Computed values

WC gives ZrHfO [P3m1, No. 156] (remark: doubtful: it includes the strain energy of another functional's geometry) an energy of formation of -1.89 eV/atom. SevenNet-0 (machine-learned potential) gives a two-dimensional (2D) nanosheet of W4TaS8Se2 [Cm, No. 8] (1 layer) (remark: doubtful: it includes the strain energy of another functional's geometry) an energy of formation of -0.86 eV/atom. AM05 gives Cs2GeCl5I [I4mm, No. 107] (remark: doubtful: it includes the strain energy of another functional's geometry) an energy of formation of -1.49 eV/atom. r2SCAN+rVV10 gives PtLi3NaO4 [Cm, No. 8] an energy of formation of -1.46 eV/atom. N12 predicts that Sn4Ni [P4/nbm, No. 125] (remark: doubtful: it includes the strain energy of another functional's geometry) has an energy of formation of -0.26 eV/atom. MS-B86bl predicts that Mo3Nb2Ti [P4/mmm, No. 123] (remark: doubtful: it includes the strain energy of another functional's geometry) has an energy of formation of -0.09 eV/atom. PBEsol gives Mn2MoB4 [Immm, No. 71] an energy of formation of -0.53 eV/atom. In experiments on TiAl (P4/mmm), the formation enthalpy is -72.81 kJ/mol. r2SCAN gives titanium aluminide [R-3m, No. 166] an energy of formation of -0.10 eV/atom. HSE06 predicts that Ba3Sr4 [I4/mmm] (remark: doubtful: it includes the strain energy of another functional's geometry) has an energy of formation of 0.02 eV/atom. r2SCAN gives Bi2SnHg [R-3m, No. 166] an energy of formation of 0.13 eV/atom. PBEsol predicts that Ru3SrBa2O9 [R-3m, No. 166] has an energy of formation of -1.93 eV/atom. PBEsol gives Pt2K4Te3Se [Cm, No. 8] an energy of formation of -0.80 eV/atom.